We ran r²SCAN+rVV10 on Rb4Y3ScS8 in R-3m, no. 166 and found that its volume per atom is 26.2 Å³/atom.

We ran r²SCAN on ZrTa5C5 in C2/m and found that its volume per atom is 12.2 Å³/atom.

We ran r²SCAN+rVV10 on Ba4Au2Bi5 in P2/m and found that its volume per atom is 35.3 Å³/atom.

When Cu2ZnO4 in I41/amd, no. 141 is calculated with r²SCAN, the volume per atom is 10.9 Å³/atom.

When RuSn2 in I4/mcm, no. 140 is calculated with r²SCAN, the volume per atom is 19.6 Å³/atom. Measurements on it find a volume of 19.37 Å³/atom (diffraction).

We ran r²SCAN on EuNpN3 in Imma, no. 74 and found that its volume per atom is 14.3 Å³/atom.

We ran r²SCAN on Ti2InN in R3m, no. 160 and found that its volume per atom is 14.3 Å³/atom.

When Na2MnNpCl8 in P2/m, no. 10 is calculated with r²SCAN+U+rVV10, the volume per atom is 25.8 Å³/atom.